Simulation summary

Compound; Space group; System; Functional; Remark; Result; experiment
FePd4Pt4; C2/m; -; PET-OMat-S (machine-learned potential); without LO-TO splitting; maximum zone-center phonon frequency (no LO-TO splitting) 197 cm⁻¹; -
Al3BAs3Sb; Amm2; under uniaxial strain of -2% in the [001] direction; HSE06; -; mean atomic volume 21.6 Å³ per atom; -
BiGaTeO6; P312; -; PBEsol; -; mean atomic volume 12.9 Å³ per atom; -
TiSe2 (titanium diselenide); Pa-3; -; GFN1-xTB (tight binding); -; θ_D from the mean sound velocity 318.4 K; TiSe2 (hexagonal layered, charge density wave state, P-3m1): Debye temperature = 209 K (ceramic, calorimetric, low-temperature heat capacity fit)
V4Nb3; R-3m; -; MACE-MPA-0 (machine-learned potential); doubtful: it relaxed to a cell whose proportions differ from the given one's by over 8%; K_0 160 GPa; -
NbSi2O6; P-31m; under uniaxial strain of -0.75% in the [0001] direction; BLYP; -; calculated bandgap energy 0.00 eV; -
Ag2GeS3; Cc; biaxially strained by -1.5% in the (001) plane; HSE06; -; calculated bandgap energy 1.33 eV; unstrained Ag2GeS3 (Cmc21): band gap = 1.98 eV (optical absorption edge)
B2 MoW; -; -; PET-OMat-S (machine-learned potential); -; formation energy from the elements -0.01 eV atom⁻¹; -
Li2ZnGeS2Se2; Fmm2; -; HSE06; -; calculated minimum direct band gap 2.415 eV; -
Pb3Ti2O5F4; I4/mmm; 8 GPa; r2SCAN; doubtful: two programs disagree under PBEsol; reciprocal of the direction-averaged inverse hole effective mass 1.451 m₀; -
Sr2ZrTaO6; Fm-3m; uniaxial ε_[110] = -1.5%, ε_⊥ = 0; HSE12s; -; calculated bandgap energy 0.00 eV; -
InAlPSb; P3m1; -; BEEF-vdW; -; formation energy from the elements -0.21 eV atom⁻¹; -
Pb5SSe3Te; I4mm; -; PBEsol; -; calculated minimum direct band gap 0.309 eV; -
Rh5Cu2; Immm; under uniaxial strain of -2.4% in the [001] direction; HSE12s; -; "mean density of states in a window of roughly ±0.2 eV centred on E_F 0.733 states/eV per atom; strain energy 6.822 meV/atom; uniaxial stress (tension positive) -7.226 GPa"; -
Ca5Ga4Ge; P4/mmm; constrained to the Ca5Ga4Sn lattice; PBEsol; -; mean density of states in a window of roughly ±0.2 eV centred on E_F 0.457 states/eV per atom; -
WAlO4; Cmmm; -; PBEsol; -; formation energy from the elements -2.55 eV atom⁻¹; -
TiV2Cr; Immm; -; MACE-MPA-0 (machine-learned potential); -; formation energy from the elements -0.01 eV atom⁻¹; -
ZrTiV3Pt; R3m; -; r2SCAN; -; calculated bandgap energy 0.00 eV; -
Co4AuSn5; P4/mmm; constrained to the Co4AuGa5 lattice; MS-PBEl; -; magnetization M 0.14 μ_B/atom; -
HfTa3CN2; Imm2; -; r2SCAN; -; "ρ 14.68 g/cm^3; mean nearest-neighbor separation 2.175 Å; a 4.447 Å; cell parameter along the b axis 4.464 Å; c lattice constant 8.679 Å; average distance from the Ta site to its first coordination shell 2.211 Å"; -
Ir7NiGe4; C2/m; -; SevenNet-l3i5 (machine-learned potential); -; K_0 242 GPa; -
Ta3FePd; Cmme; -; PBEsol; -; magnetization M 0.32 μ_B/atom; -
IrNi5; C2/m; under uniaxial strain of +0.8% in the [001] direction; PBEsol; -; "a 7.934 Å; cell parameter along the b axis 3.518 Å; c lattice constant 5.046 Å; ρ 12.11 g/cm^3; mean nearest-neighbor separation 2.483 Å; shortest bond length from Ir to its first coordination sphere 2.500 Å"; -
Hf2VNiSi4; Pmm2; -; PBEsol; -; formation energy from the elements -0.44 eV atom⁻¹; -
InBi (indium bismuthide); P4/nmm; +2.4% biaxial strain in (110), no Poisson relaxation; WC; doubtful: the k-mesh, or the interpolation on it, may be too coarse; "mean density of states in a window of roughly ±0.2 eV centred on E_F 0.285 states/eV per atom; Fermi-surface average of v_F 5.378 10⁵ m/s"; -
NiAuIn4; P4/mmm; -; r2SCAN; -; "spectral reflectance at 589 nm 57.23 %; index of refraction at 589 nm 3.375; optical extinction coefficient at a wavelength of 589 nm 3.525; index of refraction at 193 nm 0.729; optical extinction coefficient at a wavelength of 193 nm 1.793"; -
LiAl2IO6; R3; -; PET-OMat-S (machine-learned potential); -; lowest zone-centre optic mode frequency (negative when imaginary) 165.1 cm⁻¹; -
C12H8Br2AuN4; P-1; -; MS-PBEl; -; calculated bandgap energy 0.00 eV; -
BaCoC2O6; R-3m; spins ferromagnetic; optB86b-vdW; -; "mean density of states in a window of roughly ±0.4 eV centred on E_F 0.325 states/eV per atom; spin polarization near the Fermi level -99.81 %; largest local magnetic moment (spin contribution) 2.585 μ_B"; -
PdC2O4; P2_1/c; constrained to the NiC2O4 lattice; WC; -; calculated bandgap energy 0.00 eV; -
ZrPtAu7; Imm2; -; EAM (force field); -; K_0 146 GPa; -
Rh2CuNiAl2; Cmcm; -; PBEsol; -; formation energy from the elements -0.24 eV atom⁻¹; -